Compound & Space group & Case & Theory & Remark & Result & lab value \\
\hline
hcp nickel & #194 & - & PET-OMat-S (machine-learned potential) & without LO-TO splitting & highest-frequency Γ mode without LO–TO splitting 292 cm^-1 & - \\
ordered Hf0.75Ti0.25C & #65 & +1.5% shear strain between [010] and [100] & GGA-PBE & - & theoretical band gap Eg 0.00 eV & - \\
Be4Se3S5 & P1 & - & DFT-LDA & - & hole effective mass mh* harmonically averaged over directions 0.934 m0 & - \\
wurtzite indium antimonide & - & -2% biaxial strain in the (0001) plane & r²SCAN & - & E_strain 8.851 meV atom⁻¹; average in-plane stress (tensile positive) -2.085 GPa & - \\
ordered Hg0.5Zn0.5Se & #156 & - & PET-OMat-S (machine-learned potential) & - & elastic stiffness c44 17.24 GPa; νH 0.325; vL (polycrystal) 3.337 km s⁻¹; isotropic aggregate VS 1.698 km s⁻¹; Debye temperature from elastic constants 188.6 K & - \\
LaBiFe2O6 & #146 & +1.6% biaxial strain in the (0001) plane, other dimensions held & GGA-PBEsol & - & net magnetization 0.60 Bohr magnetons per atom & - \\
Mn3Fe3Sn2 & #187 & - & MACE-MPA-0 (machine-learned potential) & - & elastic stiffness c44 38.80 GPa; νH 0.251; vL (polycrystal) 3.997 km s⁻¹; isotropic aggregate VS 2.306 km s⁻¹; Debye temperature from elastic constants 313.5 K & - \\
Co3Cu2 & #156 & +1% biaxial strain in the (0001) plane & GGA-PBE & - & net magnetization 0.95 Bohr magnetons per atom & - \\
TiReS4 & #187 & - & r2SCAN+D3(BJ) & - & net magnetization 0.12 Bohr magnetons per atom & - \\
Ga3P2Sb & #119 & - & PET-OMAD-S (machine-learned potential) & - & modulus of rigidity (Hill average) 35.85 GPa; polycrystalline Young's modulus (Hill) 90.98 GPa; elastic stiffness c11 119.6 GPa; elastic stiffness c12 28.00 GPa; elastic stiffness c13 48.77 GPa; elastic stiffness c33 99.78 GPa & - \\
HgBiO2 & #11 & - & PBE+D3 & - & near-Fermi-level density of states (DOS, window half-width ≈ 0.2 eV) 0.096 states/eV per atom & - \\
ordered HfS0.5SeTe0.5 & #8 & - & DFT-LDA & doubtful: it includes the strain energy of another functional's geometry & E_f -1.33 eV atom⁻¹ & - \\
Pt2NiCuAl5 & P3m1 & -1.5% uniaxial strain along [0001] & GGA-PBEsol & - & length of lattice vector a 4.079 Å; lattice parameter c 10.10 Å; density 7.388 g/cm^3; mean NN distance 2.458 Å; d_min(Ni–first shell) 2.380 Å; longest Ni bond length in the first coordination shell 2.905 Å & - \\
SrLa2TiO6 & #155 & - & SevenNet-l3i5 (machine-learned potential) & without LO-TO splitting & highest-frequency Γ mode without LO–TO splitting 709 cm^-1 & - \\
cubic hafnium oxide & #225 & - & GGA-PBE & - & compression modulus 252 GPa & HfO2 (PbCl2 type, Pnma): bulk modulus = 340 GPa \\
MgGeCS & Pmm2 & - & GGA-PBEsol & - & Debye temperature from elastic constants 447.5 K & - \\
ScAlGaN3 & #156 & - & GGA-PBEsol & - & E_f -1.17 eV atom⁻¹ & - \\
α-zirconium & - & - & AM05 & - & mean atomic volume 22.5 Å³ per atom & volume = 23.28 Å³/atom (diffraction) \\
Li2PbGeS4 & I-4 & - & r²SCAN & - & theoretical min. direct gap 2.015 eV & - \\
TaWC2 & #166 & +1.2% uniaxial strain along [0001] & PET-OMat-S (machine-learned potential) & - & E_strain 1.918 meV atom⁻¹; uniaxial tensile stress (negative in compression) 4.552 GPa & - \\
SrZnF4 & Cmc21 & on the lattice of BaZnF4 & r2SCAN+rVV10 & - & CBM effective mass 0.53 m0 & - \\
MnSn3Te4 & Pm-3m & - & GGA-PBE & not the ground state & modulus of rigidity (Hill average) 26.29 GPa; polycrystalline Young's modulus (Hill) 65.55 GPa; elastic stiffness c11 114.1 GPa; elastic stiffness c12 7.68 GPa; elastic stiffness c44 15.70 GPa; highest spin moment of any atom 4.581 μB & - \\
ordered Hf0.25Zr0.375Ti0.375Si & #25 & at 6 GPa & GGA-PBEsol & - & near-Fermi-level density of states (DOS, window half-width ≈ 0.4 eV) 0.513 states/eV per atom & - \\
LaY3O6 & #146 & -1.5% biaxial strain in the (0001) plane & RPBE & - & theoretical band gap Eg 4.63 eV & - \\
ScLa2AlO6 & #146 & - & GGA-PBE & - & compression modulus 122 GPa & - \\
ordered Sn0.75Ge0.25S0.125Se0.625Te0.25 & #6 & - & r²SCAN & - & mean atomic volume 28.5 Å³ per atom & - \\
orthorhombic zinc tin nitride & #33 & - & PBE0@PBE & - & theoretical band gap Eg 1.96 eV & - \\
AuAl & #227 & on the lattice of LiAl & revPBE & - & near-Fermi-level density of states (DOS, window half-width ≈ 0.2 eV) 0.532 states/eV per atom; avg. Fermi velocity vF 7.940 10⁵ m/s & - \\
Hf4CN3 & Pm-3m & at 7.5 GPa & r²SCAN & - & theoretical band gap Eg 0.00 eV & - \\
PtCoGeSi & #26 & - & GGA-PBEsol & - & near-Fermi-level density of states (DOS, window half-width ≈ 0.2 eV) 0.230 states/eV per atom & - \\
MgCdHF3 & #63 & - & GGA-PBE & - & mean atomic volume 13.0 Å³ per atom & - \\
BN & P-6m2 & - & DFT-LDA & - & elastic stiffness c33 33.17 GPa; elastic stiffness c44 6.69 GPa; νH 0.223 & BN (cubic, F-43m): Poisson's ratio = 0.121 (298 K, isotropic aggregate average from single-crystal elastic constants) \\